We ran r2SCAN meta-GGA on P6Pb2SiZn3 (C2) and found that its calculated band-gap energy is 0.16 eV.
We ran PBEsol+U on S4VY (I41/a) and found that its V/N is 21.0 Å³/atom.
When theta-aluminium oxide (-0.5% axial strain in the [010] direction) is calculated with MS-B86bl, the V/N is 9.6 Å³/atom. As measured, unstrained Al2O3 (C2/m) has a volume of 9.37 Å³/atom (diffraction).
When Ag2CdGeS3Se (Cm) is calculated with SevenNet-0 (machine-learned potential), the minimum optical phonon frequency ω_min at the Γ point (imaginary modes negative) is 37.11 cm^-1.
We ran DFT (PBEsol) on As4CdGe2Mg (I-4) (+1% axial strain in the [100] direction) (remark: without LO-TO splitting) and found that its ω_max(Γ) is 290 cm^-1.
When HfPd2TiW2 (Imm2) is calculated with HSE06 hybrid DFT, the density of states within about 0.2 eV of the Fermi energy is 0.526 states/eV per atom.
When CaMg2Ag2 (I4/mmm) (+2% biaxial strain in the (100) plane) is calculated with DFT (PBEsol), the density of states within about 0.2 eV of the Fermi energy is 0.500 states/eV per atom.
When MgS4SnTl2 (I-42m) is calculated with rev-vdW-DF2, the mh* (harmonic average over directions) is 0.564 mₑ.
We ran PET-MAD-S 1.6 (machine-learned potential) on B4MoTa2Zr (Pmm2) (remark: without LO-TO splitting) and found that its ω_max(Γ) is 660 cm^-1.
When CIn2Sc2 (R-3m) is calculated with DFT (PBEsol) (remark: doubtful: the cell is unstable against strain in DFT), the second-order elastic constant C11 is 146.3 GPa, the second-order elastic constant C12 is 56.80 GPa, the second-order elastic constant C13 is 30.06 GPa, the second-order elastic constant C33 is 186.4 GPa and the second-order elastic constant C44 is -28.66 GPa.
When Ba2CuO3 (Immm) (+1% uniaxial strain along [001]) is calculated with r2SCAN meta-GGA, the minimum optical phonon frequency ω_min at the Γ point (imaginary modes negative) is 88.33 cm^-1.
We ran PET-OMat-S (machine-learned potential) on CdSSe4Zn4 (R3m) and found that its bulk elastic modulus is 54 GPa.
We ran DFT (PBEsol) on Au3Cs3I3KRb2 (Cm) (remark: doubtful) and found that its mh* (harmonic average over directions) is 2.142 mₑ.
When Mg3Zn4S7 (R3m) is calculated with r2SCAN meta-GGA, the electron band mass is 0.23 mₑ.
We ran r2SCAN meta-GGA on CdS6Se2Zn7 (P3m1) and found that its calculated minimum direct band gap is 1.900 eV.
When BaCuO2 (Cmcm) is calculated with r2SCAN+rVV10 (remark: doubtful: a missing or small moment may come from starting with too little spin, or none), the density of states within about 0.2 eV of the Fermi energy is 0.167 states/eV per atom.
We ran HSE12s on B2FeMn3 (Fmm2) (under biaxial strain of +2% in the (001) plane) and found that its density of states within about 0.2 eV of the Fermi energy is 0.292 states/eV per atom, its energy relative to the unstrained structure is 14.48 meV atom⁻¹ and its mean in-plane stress σ∥ (positive = tensile) is 13.33 GPa.
We ran MS-B86bl on V5Pd (Cmmm) and found that its density of states within about 0.2 eV of the Fermi energy is 0.923 states/eV per atom.
We ran MS0 on ZrPtGa2 (Cmcm) and found that its density of states within about 0.4 eV of the Fermi energy is 0.394 states/eV per atom.
When BRu3Ta (Pm-3m) is calculated with DFT (PBEsol), the direction-averaged ωp is 3.920 eV, the direction-averaged ρλ is 17.48 10⁻¹⁶ Ω m², the Poisson's ratio (Voigt–Reuss–Hill average) is 0.236, the speed of sound (longitudinal, polycrystalline) is 6.632 km/s, the transverse elastic wave velocity in the polycrystal is 3.900 km/s and the θD^el is 546.6 K.
When caesium nitrate (CsNO3) (R32) is calculated with r2SCAN0, the calculated minimum direct band gap is 6.454 eV.
When sodium triniobate (NaNb3O8) (C2/c) is calculated with HISS, the electron band mass is 1.36 mₑ.
When HfSn2SiO8 (Cmm2) is calculated with DFT (PBEsol) (remark: without LO-TO splitting), the ω_max(Γ) is 805 cm^-1.
When TlGaSSe (C2/m) (-3% uniaxial strain along [100]) is calculated with DD-r2SCANH, the calculated band-gap energy is 0.92 eV.
When CsNaO4Os (I-4) is calculated with MACE-MPA-0 (machine-learned potential) (remark: without LO-TO splitting), the ω_max(Γ) is 858 cm^-1.
We ran GFN1-xTB (tight binding) on Bi4GeTe7 (P-3m1) (+1.5% shear, axes [1-100] and [0001]) (remark: without LO-TO splitting) and found that its ω_max(Γ) is 194 cm^-1.
When HgMn3Te4 (P1) (-1.5% axial strain in the [010] direction) is calculated with DFT (PBEsol), the net magnetic moment μ is 0.00 Bohr magnetons per atom.
When InSeS (P21/c) is calculated with HSE06 hybrid DFT, the calculated minimum direct band gap is 2.418 eV.
We ran HSE12s on Zr2AuZn (P4/mmm) and found that its bulk elastic modulus is 115 GPa.
When HfLi3NaS4 (P-43m) is calculated with r2SCAN meta-GGA, the total (electronic + ionic) dielectric constant is 5.8.
We ran DFT (PBEsol) on F6GaY (Fm-3m) (+2% biaxial strain parallel to (001), zero out-of-plane strain) and found that its calculated minimum direct band gap is 6.354 eV.
We ran DFT (PBEsol) on Al3GaInN5 (R3m) and found that its transverse elastic wave velocity in the polycrystal is 4.415 km/s and its θD^el is 646.8 K.